Formula  Symmetry  Case  Theory  Average volume per atom [Å3/atom]  experiment
tetragonal Mn2AlZn  P4/mmm  -  DFT (PBEsol)  12.7  -
trigonal ScSiS3  P-31m  -  SCAN+rVV10  21.4  -
cubic Cr4NiGaS8  F-43m  -  r2SCAN meta-GGA  17.4  -
Ga2Al2BAs5  R3m  -1.2% uniaxial strain along [0001]  DFT (PBEsol)  20.9  -
cubic MgHf3N4  Pm-3m  -  r2SCAN meta-GGA  11.3  -
orthorhombic TaNbPt  Fmmm  -  HSEsol  17.2  -
tetragonal BaAu5Zn  I-4m2  -  DFT (PBEsol)  20.1  -
triclinic C10H6S2  P-1  external pressure of 0.5 GPa  r2SCAN+D3(BJ)  10.7  C10H6S2 (P-1) at ambient pressure: volume 11.80 Å³/atom (298 K, diffraction)
tetragonal Ti2Ni4InGa  P4/mmm  -  r2SCAN meta-GGA  13.4  -
monoclinic NaHSe  P2_1/m  -  rev-vdW-DF2  19.4  -
monoclinic Ca2NiGe2  C2/m  -  DFT (PBEsol)  20.2  -
rhombohedral Ti6CSb  R-3  -  DFT (PBEsol)  15.8  -
trigonal Ta2SiSeTe  P3m1  -2% [1-100] uniaxial strain  rev-vdW-DF2  21.5  -
Rh  Fm-3m  +2% uniaxial strain along [110]  GFN1-xTB (tight binding)  14.4  unstrained Rh (Fm-3m): volume 13.75 Å³/atom (diffraction)
tetragonal YSe2  P4_2/mnm  -  DFT (PBEsol)  30.1  -
triclinic Zn2In2GaGe  P-1  P-1 ordered phase, 33% dissimilar pairs  PET-OMAD-S (machine-learned potential)  19.5  -
CuPtNi2Al2  Amm2  -1.6% uniaxial strain along [001]  r2SCAN+rVV10  12.3  -
monoclinic In4AlGa5As8Bi2  C2  -  DFT (PBEsol)  26.6  -
monoclinic Ti2W5  C2/m  -  r2SCAN meta-GGA  15.9  -
tetragonal YC2  -  -2% [110] uniaxial strain  HSE06 hybrid DFT  13.6  unstrained YC2 (I4/mmm): volume 13.95 Å³/atom (diffraction)
hexagonal CaYSe2  P6_3/mmc  -  MS0  25.3  -
Ti12Cu3Ni  I4/mmm  +1% uniaxial strain along [110]  HSE06 hybrid DFT  15.7  -
orthorhombic CaPd5AlGa  Cmcm  -  r2SCAN meta-GGA  15.8  -
trigonal CaZrSeO6  P312  (11-20) in-plane biaxial strain of -1.6%  HSE06 hybrid DFT  12.6  -